Computed values

| Crystal | Space group | System | Theory | Remark | Result | experiment |
|---|---|---|---|---|---|---|
| BaB2O4 | R-3 | - | r2SCAN | - | volume 14.3 Å^3/atom | BaB2O4 (R3c): volume 13.66 Å³/atom (163 K, diffraction) |
| L12 HfAl3 | Pm-3m | - | r2SCAN | - | net spin moment 0.00 μB per atom | - |
| Cs2PdH2 | I4/mmm | - | r2SCAN | - | net spin moment 0.00 μB per atom | - |
| Ca2Sn | P63/mmc | - | the RPA on formation and cohesion (on PBEsol's orbitals) | - | RPA cohesive energy 2.71 eV/atom | - |
| RbPtAuSe2 | Cmcm | - | r2SCAN+rVV10 | - | ρ 7.96 g/cm³; cohesion energy 3.86 eV/atom | - |
| RbNaSiF6 | F-43m | - | DD-r2SCANH with spin-orbit coupling | - | theoretical energy gap 14.15 eV | - |
| CaFeO2 | I41/amd | element: Fe | PBEsol+U+V (U and V by linear response) | - | maximum atomic moment m_max within PBEsol+U+V 3.39 μB | - |
| LuAgTe2 | P3m1 | - | r2SCAN+rVV10 | - | ρ 7.36 g/cm³; energy above the convex hull of competing phases 40 meV per atom; cohesion energy 4.15 eV/atom | density 8.06 g/cm³ (trigonal, CuScS2 type, X-ray) |
| half-Heusler LuPdBi | - | - | r2SCAN+rVV10 | - | modulus of rigidity (G) 44 GPa; elastic modulus 114 GPa | - |
| GdO(OH) | P21 | - | r2SCAN+rVV10 | - | ΔHf -2.83 eV/atom | - |
| Os2ReO6 | P42/mnm | - | PBEsol | - | net spin moment 0.00 μB per atom | - |
| CaMn2Cu3P3 | Amm2 | - | r2SCAN | - | theoretical energy gap 0.18 eV | - |
| Li2O | Cmcm | - | r2SCAN | - | ΔHf -1.93 eV/atom | Li2O (Fm-3m): formation enthalpy -143.4 kcal/mol (298 K) |
| scheelite SrWO4 | I41/a | - | r2SCAN | - | K0 73 GPa | bulk modulus 63 GPa (scheelite, powder, ADXRD in diamond-anvil cell) |
| NaCa4SnSi2 | I4/mcm | - | r2SCAN | - | volume 28.4 Å^3/atom | - |
| Li4MgNiSn2 | P-4m2 | - | r2SCAN | - | ΔHf -0.34 eV/atom | - |
| Ca2CrVO6 | P21/c | - | a study of an altermagnet's splitting in HSE06 (with r2SCAN+U's k-mesh correction) | from a coarse k-mesh | average altermagnetic splitting ⟨ΔE⟩ from HSE06 0.014 eV | - |
| Na2TaNbO6 | R3 | - | HSE06 | - | theoretical smallest direct gap 4.27 eV | - |
| CoIr2Zn | P-6m2 | - | PBEsol | - | ΔHf -0.06 eV/atom | - |
| Li3FeNbO5 | P1 | - | r2SCAN+U | - | net spin moment 0.00 μB per atom | - |
| KCaBi | Pnma | - | a learned potential, on slabs that it relaxed and DFT didn't | - | average surface energy of the equilibrium crystal shape from slabs relaxed with a machine-learned potential rather than DFT 0.47 J/m^2; percentage area of the dominant form in the equilibrium habit, from slabs optimised with a machine-learned interatomic potential and not DFT 28 %; flatness of the Wulff polyhedron based on surface slabs relaxed only with a machine-learned force field 1.01; equilibrium morphology elongation (slabs optimised with an ML potential, not with DFT) 1.2; sphericity Ψ of the Wulff construction from slabs optimized with a machine-learned interatomic potential and not with DFT 0.92 | - |
| Ni9O8F2 | C2/m | - | r2SCAN+U | - | ρ 6.19 g/cm³ | - |
| CsFeVSe4 | I-4 | - | r2SCAN | - | maximum local moment m_max 3.29 μB; volume magnetization μ0M 0.00 T; E(lowest non-FM order) − E(FM) -10.6 meV per magnetic atom | - |
| BAsH2 | P213 | - | HSE06 | - | theoretical energy gap 4.24 eV | - |